Experiment gives Ga0.75Al0.25N (alloy) an optical gap of 4.2 eV (film, nanostructure, 10 K, approximate absorption edge, waveguide layer in GaN quantum dot heterostructure, photoluminescence excitation). Calculations on ordered Ga0.75Al0.25N [Cm] with DFT (PBEsol) yield a calculated band-gap energy of 0.73 eV.
Calculations on AlZnRh2 [Fm-3m] (+1% uniaxial strain along [001]) with HISS yield a lowest Γ-point phonon frequency excluding acoustic modes (imaginary reported as negative) of 212.6 cm^-1.
With PBEsol+D3(BJ), we obtain for AuCuGa2Se4 [I-4] a V/N of 22.3 A^3/atom.
In experiments on PtV (P4/mmm), the volume is 14.08 Å³/atom (diffraction). Calculations on PtV [P4/nmm] with hybrid DFT (HSE06) yield a V/N of 14.3 A^3/atom.
Calculations on ordered Mg0.5Zn1.5YSi2 [Fmmm] with DFT (PBEsol) yield an isotropic aggregate VS of 2.929 km s⁻¹ and a Debye temperature derived from elastic moduli of 374.5 K.
With DFT (r2SCAN), we obtain for Ag5Ni [Cmmm] a lowest Γ-point phonon frequency excluding acoustic modes (imaginary reported as negative) of 93.35 cm^-1.
Calculations on AlMo3Nb3Ta [R3] with PET-OMAD-S (machine-learned potential) yield a compression modulus of 185 GPa.
With DFT (r2SCAN), we obtain for AlFe2Zr2 [Immm] (+1.5% uniaxial strain along [100]) a distance from aluminum to the furthest atom in its first coordination sphere of 2.568 Å and an average transverse strain of -0.516 %.